Simulation summary

Within r2SCAN+U, Fe-1212 (Sr2YCu2FeO7) (space group Ima2) is found to have a mean atomic volume of 13.0 Å³/atom. YGeBi (space group Cmcm) was studied in r2SCAN+rVV10, where its mean atomic volume equals 25.3 Å³/atom. Within r²SCAN, ScHf3Ni12 (space group P4/mmm) is found to have a mean atomic volume of 12.5 Å³/atom. Rb2LiRhH6 (space group P-3m1) was studied in r²SCAN, where its mean atomic volume equals 15.1 Å³/atom. Within r2SCAN+U, CsV(SO4)2 (space group R-3) is found to have a mean atomic volume of 15.2 Å³/atom. SrPd2Sn4 (space group Pnma) was studied in r²SCAN, where its mean atomic volume equals 23.2 Å³/atom. Within r2SCAN+rVV10, Sr6Bi3As (space group P21/c) is found to have a mean atomic volume of 40.5 Å³/atom. Measurements on C5H10Cl3MoO2 (P-1) find a volume of 12.16 Å³/atom (100 K, diffraction). C5H10Cl3MoO2 (space group P-1) was studied in r2SCAN+rVV10, where its mean atomic volume equals 11.8 Å³/atom.